## monoclinic WVSr₂O₆ (space group C2/m)
r2SCAN+U results
volume: 12.3 A^3/atom

## orthorhombic Al₃MoV₁₂ (space group Pmmm)
DFT-r2SCAN results
volume: 13.7 A^3/atom

## monoclinic PdCeTlSe₃ (space group P2₁/m)
r2SCAN+rVV10 results
volume: 27.6 A^3/atom

## hexagonal Cu₃Ni₂Sc (space group P6/mmm)
DFT-r2SCAN results
volume: 13.1 A^3/atom

## orthorhombic Rh₂Ti (space group Cmmm)
DFT-r2SCAN results
volume: 14.2 A^3/atom

## Fr2LiPuBr6 (space group Fm-3m)
r2SCAN+rVV10 results
volume: 34.5 A^3/atom

## monoclinic Tl₃KF₆ (space group P2₁/c)
DFT-r2SCAN results
volume: 19.4 A^3/atom

## rhombohedral Sr₃In₂Se₆O₁₈ (space group R-3c)
DFT-r2SCAN results
volume: 16.2 A^3/atom

## cubic Cu₄PtTi (space group F-43m)
DFT-r2SCAN results
volume: 12.7 A^3/atom

## LaFe3Ga2 (space group P6/mmm)
DFT-r2SCAN results
volume: 16.5 A^3/atom

## orthorhombic CuNi₄La (space group Cmmm)
DFT-r2SCAN results
volume: 14.2 A^3/atom

## triclinic C₁₀H₅ClO₃ (space group P-1)
r2SCAN+rVV10 results
volume: 10.6 A^3/atom
expt.: volume = 10.95 Å³/atom (100 K, diffraction)